Computed values

At the MACE-MPA-0 (machine-learned potential) level, intermetallic Cu$_3$Ag$_3$Sn$_2$ (No. 160) (remark: without LO-TO splitting) shows a top optical phonon of 157 cm⁻¹. According to DFT (PBEsol), CoNiSi$_4$ (cobalt nickel silicide) (No. 166) (uniaxially strained by -1.5% along [0001]) has a mean transverse strain of 0.377 %. At the DFT (PBEsol) level, orthorhombic GeNi (-2.4% isotropic strain within the (100) plane) shows a longest distance from Ge to its first shell of neighbours of 2.456 Å and a strain normal to the (100) plane of 2.917 %. At the LDA+SOC level, SiSn (P63mc) shows a theoretical band gap of 0.0 eV. According to DFT (PBEsol), AlBNP (No. 160) (+2% isotropic strain within the (0001) plane) has an energy relative to the unstrained cell of 11.71 meV/atom and a mean in-plane stress, positive in tension of 8.021 GPa. At the GLLB-SC level, Cu$_2$GaAlSe$_4$ (copper gallium aluminum selenide) (No. 82) (uniaxially strained by +1.5% along [100]) shows a hole mass (harmonic mean over directions) of 0.309 m_e. According to DFT (r2SCAN), Ge$_3$Si$_2$Sn (No. 8) (Cm configuration) has a hole mass (harmonic mean over directions) of 0.108 m_e and an energy relative to the Cc order of 19.48 meV/atom. At the DFT (PBEsol) level, a nanosheet of ordered GaSe$_{0.5}$S$_{0.5}$ (remark: doubtful) shows an electron affinity of 3.7 eV. At the DFT (PBEsol) level, 27R-CSi (uniaxially strained by +1.6% along [11$\bar{2}$0]) shows a mean transverse strain of -0.247 %. According to DFT (PBE), Co3PdCu2 (P3m1) has a density of states within about 0.2 eV of the Fermi level of 0.839 states/eV per atom, a spin polarisation near the Fermi level of -59.22 % and a largest spin moment on one atom of 1.785 μB. According to PET-MAD-S 1.6 (machine-learned potential), Hf$_2$TiNiSi$_4$ (hafnium titanium nickel silicide) (No. 6) (sheared by +3.6% between the [100] and [010] axes) has an energy relative to the unstrained cell of 5.897 meV/atom and a shear stress of 3.371 GPa. At the DFT-LDA level, ordered Ge$_{0.4}$Si$_{0.6}$ (No. 44) (+1% axial strain along [001] at fixed cross-section) shows a theoretical band gap of 0.4 eV. According to DFT (PBE), Li$_4$MnCo$_3$O$_8$ (lithium manganese cobalt oxide) (No. 166) has a volume of 8 Å³ per atom. At the RPBE level, HgBe2S3 (P63mc) shows a mean electron mass of 0.22 electron masses. When unstrained SrCoO3 (Pm-3m) is measured, the volume is 11.23 Å³/atom (diffraction). According to PET-OMat-S (machine-learned potential), cubic perovskite SrCoO3 (Pm-3m) (-0.5% biaxial strain in the (001) plane) has a volume of 11 Å³ per atom. Experiment gives Ti (P63/mmc) a volume of 17.66 Å³/atom (diffraction). According to revPBE, Ti (No. 225) has a volume of 18 Å³ per atom. According to MACE-MPA-0 (machine-learned potential), TaTi$_3$Si$_4$ (tantalum titanium silicide) (No. 47) (-2.4% isotropic strain within the (100) plane) has an energy relative to the unstrained cell of 8.904 meV/atom and a mean in-plane stress, positive in tension of -3.893 GPa. At the HSE06@PBE level, ordered Sn$_{0.0625}$Ge$_{0.0625}$Si$_{0.875}$ (No. 111) (+1.6% biaxial strain in (001), no Poisson relaxation) shows a theoretical band gap of 0.9 eV. According to DFT (PBEsol), intermetallic Fe$_4$Ni (No. 69) (-2% isotropic strain within the (001) plane) has a volume of 11 Å³ per atom. According to CHGNet 0.3.0 (machine-learned potential), Hf$_3$NbO$_8$ (hafnium niobium oxide) (No. 38) (+0.75% isotropic strain within the (001) plane) has a volume of 11 Å³ per atom. At the PET-OMat-S (machine-learned potential) level, a nanosheet of Pt$_2$Se$_5$Te$_3$Zr$_2$ shows an energy of formation of -0.7 eV per atom. At the DFT (PBE) level, wurtzite CSn (+1.5% isotropic strain within the (0001) plane) shows a lattice constant a of 3.644 Å, a lattice constant c of 5.852 Å, a density of 6.449 g/cm³, a mean distance to the nearest neighbour of 2.214 Å, a shortest distance from C to its first shell of neighbours of 2.214 Å and a longest distance from C to its first shell of neighbours of 2.221 Å. According to DFT (PBE), CuInO$_2$ (copper indium oxide) (No. 156) (-2.25% biaxial strain in (0001), no Poisson relaxation) has a mean distance to the nearest neighbour of 2.058 Å, a shortest distance from Cu to its first shell of neighbours of 1.991 Å and a longest distance from Cu to its first shell of neighbours of 2.209 Å. According to EAM (force field), intermetallic CoFeNi$_2$ (No. 99) (uniaxially strained by -2% along [001]) has a volume of 11 Å³ per atom. At the PET-OMat-S (machine-learned potential) level, ThSb$_2$ (thorium antimonide) (No. 129) (-0.75% isotropic strain within the (110) plane) shows an energy relative to the unstrained cell of 1.772 meV/atom and a mean in-plane stress, positive in tension of -1.255 GPa. According to DFT (PBEsol), B$_2$Ba$_3$N$_4$ (No. 19) has an energy of formation of -1.1 eV per atom. At the GW (G0W0 from LDA) level, AsClMg$_2$ (No. 156) (+2.4% isotropic strain within the (0001) plane) shows a theoretical band gap of 2.1 eV. Measurements on unstrained S (Fddd) find a band gap of 2.6 eV (300 K). According to PBE+D4, S (P3121) (+0.8% biaxial strain in the (11-20) plane) has a theoretical band gap of 1.5 eV. At the DFT (PBEsol) level, cubic CsMnF3 (Pm-3m) (remark: not the ground state; doubtful) shows an energy of formation of -2.5 eV per atom. According to DFT-LDA, Co$_3$Ge$_2$PtSi$_2$ (No. 6) has a volume of 13 Å³ per atom. According to PBE+U, Mn$_2$Au$_5$O$_6$ (manganese gold oxide) (No. 162) has an energy of formation of -0.8 eV per atom. At the DFT (PBEsol) level, Sn3N4 (P31c) (+2.4% uniaxial strain along [1-100], other dimensions held) shows an energy relative to the unstrained cell of 5.475 meV/atom and a uniaxial stress, positive in tension of 4.303 GPa.